[SevenNet-0+D3(BJ) (machine-learned potential)] Bi2Se3 (Cm): average volume per atom = 28.4 Å³/atom; vs experiment: Bi2Se3 (R-3m): volume 28.38 Å³/atom (diffraction)
[DFT-r2SCAN] Br1 Cl1 Cs2 F2 (I4mm, tetragonal), v_Br (q = 0), supercell of 30 atoms: total spin moment per cell = 1 μ_B, largest local spin magnetic moment μ_spin = 0.534 μ_B
[DFT-HSE06] Se5 V1, Ti_V in a sheet, 1 out of 6 (remark: doubtful: this k-mesh is coarse for a metal): electron work function = 4.45 eV
[DFT (LDA)] Rb2 S4 Zn3 (Ibam, orthorhombic), Se_S, 1 out of 16 (remark: doubtful: it includes the strain energy of another functional's geometry): substitution energy E_sub = 0.47 eV
[DFT-PBEsol] Mg2 Pd9 Ta1 (P4/mmm, tetragonal), H_i (q = 0), 24-atom cell, μ_i = μ_i(pure element): ΔE_f = -0.75 eV
[DFT-r2SCAN] Nb15In (Pm-3m), neutral O interstitial, 32-atom cell: maximum displacement of a host atom from its unrelaxed position = 0.429 Å
[optPBE-vdW] Bi4 Sc5 Se1 (I4/mmm, tetragonal), (100) facet, 8.3 Å thin film: electron work function = 4.03 eV
[r2SCAN+SOC] ordered Hf0.5Zr0.5Zn2 (Immm, orthorhombic), (100) facet, 4.3 Å thin film: surface energy γ = 1.65 J m-2